Simulation summary

r2SCAN+rVV10 run on monoclinic Pb2Tl2S3 in C2/m (remark: without LO-TO splitting) finished: highest optical phonon frequency at Γ = 251 cm^-1
DFT (PBEsol) run on rhombohedral SnIn2BaO6 in R3 (remark: without LO-TO splitting) finished: highest optical phonon frequency at Γ = 633 cm^-1
HSEsol run on Cu3AgCl4 in I-42m, +1.6% biaxial strain in the (001) plane (remark: without LO-TO splitting) finished: highest optical phonon frequency at Γ = 243 cm^-1
DFT (PBEsol) run on tetragonal AgCaSi3 in I4mm (remark: without LO-TO splitting) finished: highest optical phonon frequency at Γ = 374 cm^-1
HSE06 hybrid DFT run on tetragonal CoMoTa2 in P4/mmm (remark: without LO-TO splitting) finished: highest optical phonon frequency at Γ = 274 cm^-1
r2SCAN meta-GGA run on LiNbO3-type ZnTiO3 in R3c, +3% biaxial strain in the (0001) plane, other dimensions held (remark: without LO-TO splitting) finished: highest optical phonon frequency at Γ = 739 cm^-1
PET-OMat-S (machine-learned potential) run on SiGeN2O in P1, +1.5% biaxial strain in the (001) plane, other dimensions held (remark: without LO-TO splitting) finished: highest optical phonon frequency at Γ = 899 cm^-1
HSE06 hybrid DFT run on orthorhombic Pt2YLa in Amm2 (remark: without LO-TO splitting) finished: highest optical phonon frequency at Γ = 152 cm^-1
r2SCAN+rVV10 run on trigonal MnMo2S2Se4 in P3m1 (remark: not the ground state; without LO-TO splitting) finished: highest optical phonon frequency at Γ = 353 cm^-1
PET-MAD-S 1.6 (machine-learned potential) run on cubic ordered Cd0.75Hg0.25Se in P-43m (remark: without LO-TO splitting) finished: highest optical phonon frequency at Γ = 176 cm^-1
DFT (PBEsol) run on Zr4C2SbS in P-6m2 (remark: without LO-TO splitting) finished: highest optical phonon frequency at Γ = 571 cm^-1
PET-MAD-S 1.6+D3(BJ) (machine-learned potential) run on tetragonal CuNa2TlO2 in I4mm (remark: without LO-TO splitting) finished: highest optical phonon frequency at Γ = 640 cm^-1
r2SCAN meta-GGA run on tetragonal TlMgLiF4 in I4mm (remark: without LO-TO splitting) finished: highest optical phonon frequency at Γ = 544 cm^-1
WC run on monoclinic ZnBr3 in C2 (remark: without LO-TO splitting) finished: highest optical phonon frequency at Γ = 230 cm^-1
r2SCAN meta-GGA run on tetragonal ordered W0.5Mo0.5Si1.75Ge0.25 in I4mm, at 4.5 GPa (remark: without LO-TO splitting) finished: highest optical phonon frequency at Γ = 448 cm^-1
SevenNet-l3i5+D3(BJ) (machine-learned potential) run on tetragonal Ga2NP in P-4m2 (remark: without LO-TO splitting) finished: highest optical phonon frequency at Γ = 446 cm^-1
DFT (PBEsol) run on orthorhombic TiTaN2 in Pmc2_1 (remark: without LO-TO splitting) finished: highest optical phonon frequency at Γ = 616 cm^-1
AM05 run on α-Ti in P63/mmc (remark: without LO-TO splitting) finished: highest optical phonon frequency at Γ = 194 cm^-1
PET-OMAD-S (machine-learned potential) run on orthorhombic PbSi5C6 in C222 (remark: without LO-TO splitting) finished: highest optical phonon frequency at Γ = 812 cm^-1
optPBE-vdW run on LiTiRuBi in F-43m (remark: without LO-TO splitting) finished: highest optical phonon frequency at Γ = 362 cm^-1
r2SCAN meta-GGA run on cubic Fe2Pt in Fm-3m (remark: without LO-TO splitting) finished: highest optical phonon frequency at Γ = 215 cm^-1
r2SCAN meta-GGA run on rhombohedral ordered SnSe0.5Te0.5 in R-3m, on the lattice of Pb2SeTe (remark: without LO-TO splitting) finished: highest optical phonon frequency at Γ = 132 cm^-1
r2SCAN meta-GGA run on cubic GaRe3 in Fm-3m, on the lattice of Mn3Ga (remark: without LO-TO splitting) finished: highest optical phonon frequency at Γ = 201 cm^-1
PET-OMat-S (machine-learned potential) run on tetragonal Ca2SrSi in P4/mmm (remark: without LO-TO splitting) finished: highest optical phonon frequency at Γ = 194 cm^-1
HSE06 hybrid DFT run on hexagonal InZnTi4N2 in P-6m2, -3% uniaxial strain along [1-100], other dimensions held (remark: without LO-TO splitting) finished: highest optical phonon frequency at Γ = 651 cm^-1
PET-OMAD-S (machine-learned potential) run on orthorhombic GaTi2Ge3 in Amm2 (remark: without LO-TO splitting) finished: highest optical phonon frequency at Γ = 289 cm^-1
SG4 run on tetragonal Ni2LiP2 in I4/mmm, +1.5% biaxial strain in the (001) plane (remark: without LO-TO splitting) finished: highest optical phonon frequency at Γ = 503 cm^-1
PET-OMat-S (machine-learned potential) run on delafossite InAgO2 in R-3m (remark: without LO-TO splitting) finished: highest optical phonon frequency at Γ = 562 cm^-1 [experimental value: highest zone-centre phonon = 614 cm⁻¹ (3-layer polytype, powder, Raman)]
DFT (PBEsol) run on monoclinic AuAg2Rb3Cl6 in C2/m, on the lattice of K3Ag2AuCl6 (remark: without LO-TO splitting) finished: highest optical phonon frequency at Γ = 363 cm^-1
PET-OMat-S (machine-learned potential) run on ferroelectric TaLiO3 (remark: without LO-TO splitting) finished: highest optical phonon frequency at Γ = 887 cm^-1
r2SCAN+D3(BJ) run on Sr2TeI2 in P-3m1, -1% biaxial strain in the (0001) plane (remark: without LO-TO splitting) finished: highest optical phonon frequency at Γ = 157 cm^-1
DFT (PBEsol) run on rhombohedral ordered AlP0.25As0.5Sb0.25 in R3m, at 3 GPa (remark: without LO-TO splitting) finished: highest optical phonon frequency at Γ = 440 cm^-1